DFT results

## Sr2AuAl [R3m, No. 160], fixed Sr2PdAl cell
r2SCAN+D3(BJ)-ATM+SOC results
theoretical VBM–CBM gap: 0.00 eV

## Ta2CrFe [Fm-3m], +1% biaxial strain in the (001) plane
LDA results
theoretical VBM–CBM gap: 0.00 eV

## Ba2ZnWO6 [I4/mmm], on the lattice of Sr2ZnWO6
LDA results
theoretical VBM–CBM gap: 2.65 eV

## Ti4C3N [Pm-3m, No. 221]
HSE06 results
theoretical VBM–CBM gap: 0.00 eV

## KLiNb2O6 [R3m, No. 160]
r2SCAN+D3(BJ)-ATM results
theoretical VBM–CBM gap: 2.99 eV

## ZnPd3Cu4 [Im-3m, No. 229]
SOGGA results
theoretical VBM–CBM gap: 0.00 eV

## Ag2Se [Cmcm, No. 63]
PBEsol results
theoretical VBM–CBM gap: 0.41 eV
experiment: Ag2Se (phase not stated): band gap = 0.15 eV (298 K, direct)

## MgBeZn4Se2Te4 [Cm, No. 8]
HSE06 results
theoretical VBM–CBM gap: 2.48 eV

## NbLiCu4 [F-43m, No. 216], fixed NbPdCu4 cell
HSE06 results
theoretical VBM–CBM gap: 0.00 eV

## K2Na2OSe [P4mm, No. 99], -1.6% equibiaxial strain in (100)
DD-r2SCANH results
theoretical VBM–CBM gap: 4.20 eV

## ordered Ge0.25Si0.75O2 [Cmmm, No. 65]
r2SCAN results
theoretical VBM–CBM gap: 4.91 eV

## Cs6OSe2 [P-3m1, No. 164]
DD-PBE0 results
theoretical VBM–CBM gap: 3.48 eV

## Cd8S6TeSe [Pm]
r2SCAN+D3(BJ)-ATM results
theoretical VBM–CBM gap: 1.41 eV

## Rb2KTlI4 [P2/m, No. 10]
AK13 results
theoretical VBM–CBM gap: 5.23 eV

## PbCdSn2Te4 [P2/m, No. 10]
HISS results
theoretical VBM–CBM gap: 0.00 eV

## ordered Mg0.75Zn0.25O [Pm-3m, No. 221], +2% equibiaxial strain in (001)
LDA results
theoretical VBM–CBM gap: 2.30 eV

## CaBeF4 [I41/a, No. 88], +5.4% shear, axes [110] and [001]
PBE0 results
theoretical VBM–CBM gap: 11.12 eV

## ordered ScBr0.5Cl2.5 [P1, No. 1]
r2SCAN results
theoretical VBM–CBM gap: 3.81 eV

## PbO [Pnma, No. 62], -3% biaxial strain parallel to (100), zero out-of-plane strain
r2SCANh results
theoretical VBM–CBM gap: 2.47 eV
experiment: unstrained PbO (α-PbO litharge, tetragonal, P4/nmm): band gap = 1.92 eV

## cinnabar-type HgO
PBEsol+D3(BJ) results
theoretical VBM–CBM gap: 1.30 eV
experiment: HgO (Pnma): band gap = 2.2 eV

## α-Bi2SeO5, +4.5% biaxial strain parallel to (001), zero out-of-plane strain
M06-HF results
theoretical VBM–CBM gap: 10.61 eV

## MgHg2Zn2Se5 [I-4m2]
r2SCAN results
theoretical VBM–CBM gap: 0.63 eV

## W2VC2Si [Cm]
HSE06 results
theoretical VBM–CBM gap: 0.00 eV

## Cu2GaAlO4 [P-3m1, No. 164]
HSEsol results
theoretical VBM–CBM gap: 2.84 eV
experiment: CuAl0.5Ga0.5O2 (alloy, R-3m): band gap = 2.84 eV (optical absorption)

## Li2GaScO4 [I-4, No. 82], fixed Li2GaAlO4 cell
r2SCAN+SOC results
theoretical VBM–CBM gap: 5.22 eV

## Au3NbS3Te [R3m, No. 160]
LDA results
theoretical VBM–CBM gap: 0.84 eV

## rock-salt LaO, +3% equibiaxial strain in (001)
HISS+SOC results
theoretical VBM–CBM gap: 0.00 eV
experiment: unstrained LaO (NaCl type, Fm-3m): band gap = 0 eV (metallic, no gap)

## Sn3Ge3S2Te4 [Cm]
optPBE-vdW results
remark: doubtful: the cells may differ in a second way, such as a distortion that only some of them made, so their differences needn't come from the stated change
theoretical VBM–CBM gap: 0.42 eV

## Sc2InAl2N5 [I4mm, No. 107]
LAK results
theoretical VBM–CBM gap: 1.38 eV

## NaFeS3 [R-3, No. 148]
r2SCAN results
theoretical VBM–CBM gap: 0.00 eV

## HfZrMoCu [P4mm, No. 99]
HISS results
theoretical VBM–CBM gap: 0.00 eV

## M'-YTaO4, -1% equibiaxial strain in (010)
PBEsol results
theoretical VBM–CBM gap: 4.03 eV
experiment: YTaO4 (P2/c): optical gap = 5.1 eV (at an unstated temperature, from absorption and luminescence, on a powder)